Computed values

With HSEsol, we obtain for ZrPt2Ag [I4/mmm, tetragonal] a mean density of states in a window of roughly ±0.2 eV centred on E_F of 0.294 states/eV per atom and a mean magnitude of the group velocity on the Fermi surface of 6.937 10⁵ m/s.

With HSE06 hybrid DFT, we obtain for BaAl2O4 [C2] a cell volume per atom of 14.9 Å^3/atom. Measurements on BaAl2O4 (P6322) find a volume of 14.82 Å³/atom (diffraction).

With HSE06 hybrid DFT, we obtain for Ag2Fe2SeTe3 [C2] (remark: not the ground state) a theoretical E_gap of 0.00 eV.

Calculations on Sc2Si [P-62m] with GGA-PBEsol (remark: doubtful) yield an electron-phonon resistivity at 300 K of 118.8 μΩ·cm.

Calculations on CrFe4 [I4/mmm, tetragonal] with rVV10 (remark: doubtful) yield a mean density of states in a window of roughly ±0.2 eV centred on E_F of 0.929 states/eV per atom, a spin polarisation near the Fermi level of 25.13 % and a maximum local spin moment of 2.385 μ_B.

With r2SCAN meta-GGA, we obtain for ordered InP0.75As0.25 [P-43m, cubic] (in the In4P3Sb lattice) a theoretical lowest direct bandgap of 0.453 eV.

Calculations on ordered TaGe0.75Sn0.25 [Pm, monoclinic] with r2SCAN meta-GGA (remark: without LO-TO splitting) yield a top zone-centre optical mode of 233 cm^-1.

Calculations on HfTi2Zn [P4/mmm] with TM yield a theoretical E_gap of 0.00 eV.

With GGA-PBEsol, we obtain for SnHfO4 [Pmn2_1, orthorhombic] a softest optical mode frequency at q = 0 (negative if unstable) of 84.53 cm^-1 and a κ_l,avg (300 K) of 19.32 W/(m·K).

Calculations on Ca2LaC2 [R-3m, rhombohedral] (in the Ca2LaN2 lattice) with DFT-LDA yield a theoretical E_gap of 0.00 eV.

Calculations on Fr2CdH4 [I4/mmm, tetragonal] (under +5.4% shear between [001] and [110]) with HSE06 hybrid DFT yield a theoretical E_gap of 2.28 eV.

With GGA-PBEsol, we obtain for Mg2ZnO3 [C2/c, monoclinic] a cell volume per atom of 9.5 Å^3/atom.

With HSE06 hybrid DFT, we obtain for TiZn [P4/mmm] a net spin moment of 0.48 μ_B/atom.

With HSE06 hybrid DFT, we obtain for rhombohedral Sb [R-3m, rhombohedral] a cell volume per atom of 31.1 Å^3/atom. Measurements on it find a volume of 29.96 Å³/atom (4 K, diffraction).

Calculations on GeSbSe3 [R-3, rhombohedral] with SevenNet-0+D3(BJ) (machine-learned potential) (remark: without LO-TO splitting) yield a top zone-centre optical mode of 258 cm^-1.

Calculations on Pb3S2Se [C2/c, monoclinic] ((001) biaxial strain, ε = -2.4%) with GGA-PBEsol (remark: without LO-TO splitting) yield a top zone-centre optical mode of 215 cm^-1.

Calculations on HfZr2NbN4 [Pmmm, orthorhombic] with GGA-PBEsol yield a softest optical mode frequency at q = 0 (negative if unstable) of 112.6 cm^-1.

Calculations on In6AlAs6Bi [R3m, rhombohedral] with r2SCAN meta-GGA yield a cell volume per atom of 29.0 Å^3/atom.

Calculations on As4Te3SeCl4 [P1, triclinic] with r2SCAN+D3(BJ) (remark: doubtful) yield an ε_∞ (isotropic average) of 9.740 and an isotropically averaged refractive index n(λ → ∞) of 3.121.

Calculations on CaMg2Sb2 [P-3m1, trigonal] ((0001) biaxial strain, ε = +3%) with GW (G₀W₀@PBE) yield a theoretical E_gap of 1.06 eV.

Calculations on GeTiO4 [Cc, monoclinic] ((100) in-plane biaxial strain of +2%, no out-of-plane cell relaxation) with r2SCAN meta-GGA (remark: without LO-TO splitting) yield a top zone-centre optical mode of 1022 cm^-1.

With HSE06 hybrid DFT, we obtain for W2ZnO4 [Fd-3m] a ΔE_f of -1.16 eV per atom.

Calculations on Cu3ZnN [Pm-3m] with SevenNet-0 (machine-learned potential) yield a polycrystalline longitudinal elastic wave velocity v_l of 4.546 km/s, a transverse sound velocity v_t of the polycrystalline aggregate of 1.713 km/s and a Debye temperature from elastic constants of 255.0 K.

Calculations on PdGeSe4 [P2/m, monoclinic] with HSE06 hybrid DFT (remark: doubtful) yield a theoretical lowest direct bandgap of 0.791 eV.